Simulation summary

[r2SCAN] bcc Ag: cell volume per atom = 17.5 Å3/atom; vs measured: Ag (Fm-3m): volume = 17.06 Å³/atom (diffraction)
[PET-OMat-S (machine-learned potential)] InAuSb2 (indium gold antimonide) (#156): cell volume per atom = 33.1 Å3/atom